Within PBE, tetragonal Ga3PSb2 (I-4m2, #119) is found to have a volume of 26.9 Å³/atom.

orthorhombic mercury indium telluride HgIn2Te4 (Aem2, #39) was studied in PBEsol, where its volume equals 34.4 Å³/atom. Experimentally, HgIn2Te4 (I-4) has a volume of 33.81 Å³/atom (diffraction).

Fe7Co (Im-3m) was studied in EAM (force field), where its volume equals 11.6 Å³/atom.

Within PBE, Ga4NPSb2 (R3m) is found to have a volume of 23.1 Å³/atom.

orthorhombic molybdenum rhenium sulfide Mo3ReS8 (Pmm2, #25) (-3% [100] uniaxial strain) was studied in GFN1-xTB (tight binding) (remark: doubtful: it relaxed to a cell whose proportions differ from the given one's by over 8%), where its volume equals 17.5 Å³/atom.

Within SevenNet-l3i5+D3(BJ) (machine-learned potential), tetragonal strontium hafnium sulfide SrHfS3 (P4mm, #99) is found to have a volume of 24.2 Å³/atom.

Within MACE-MPA-0 (machine-learned potential), CaPbNb2O6 (P4/mmm) is found to have a volume of 13.5 Å³/atom.

rhombohedral calcium ruthenium zirconium oxide CaRu2ZrO6 (R32, #155) was studied in MACE-MPA-0 (machine-learned potential), where its volume equals 11.3 Å³/atom.

WSSe (P-3m1) (-0.75% uniaxial strain along [11-20]) was studied in PBE+D3(BJ), where its volume equals 18.5 Å³/atom.

rock-salt NbC (Fm-3m) was studied in PBE, where its volume equals 11.2 Å³/atom. As measured, it has a volume of 11.16 Å³/atom (diffraction).

tetragonal ordered Al0.75In0.25N (I4/mmm, #139) was studied in PBEsol, where its volume equals 9.5 Å³/atom.

monoclinic ordered Sn0.5Si0.5Ge4C (Cm, #8) ((010) biaxial strain, ε = +0.8%) was studied in PBEsol, where its volume equals 19.8 Å³/atom.